DFT results

We ran r²SCAN on MoCrB4 (space group R-3m) and found that its formation energy from the elements is -0.4 eV atom⁻¹.

We ran r²SCAN+rVV10 on CuCd2InSe4 (space group I-4) and found that its density is 5.69 g cm⁻³, its energy relative to competing phases is 4 meV/atom and its energy of cohesion is 3.16 eV atom⁻¹.

When K2Cu2ThS4 (space group C2/m) is calculated with HSE, the theoretical direct gap Eg^dir is 1.95 eV. Experimentally, it has a band gap of 2.17 eV (optical measurement).

When K4NiPd3F12 (space group Im-3m) is calculated with r²SCAN+U, the average volume per atom is 15 Å³ per atom.

When PbBeO2 (space group C2221) is calculated with r²SCAN+rVV10, the average volume per atom is 13 Å³ per atom.

When Bi3O2S2Cl (space group I4mm) is calculated with r²SCAN+rVV10, the theoretical energy band gap is 1.1 eV.

When Li2ThHg (space group Fm-3m) is calculated with r²SCAN, the net spin moment is 0.0 μB per atom.

When LiYZnAs2 (space group P3m1) is calculated with r²SCAN+rVV10, the density is 5.18 g cm⁻³, the energy relative to competing phases is 33 meV/atom and the energy of cohesion is 3.82 eV atom⁻¹.

We ran r²SCAN on RbErBeO3 (space group P63/mmc) and found that its formation energy from the elements is -2.9 eV atom⁻¹.

When Cd4Ga3Al5S16 (space group R-3m) is calculated with r²SCANh, the theoretical energy band gap is 2.9 eV.

We ran r²SCAN on Mn3Ru (space group Cmcm) and found that its density is 7.95 g cm⁻³, its energy relative to competing phases is 19 meV/atom, its energy of cohesion is 4.13 eV atom⁻¹ and its total DOS at the Fermi energy is 0.62 per eV per atom.

We ran r²SCAN+rVV10 on AgTe3I (space group Pma2) and found that its formation energy from the elements is 0.0 eV atom⁻¹.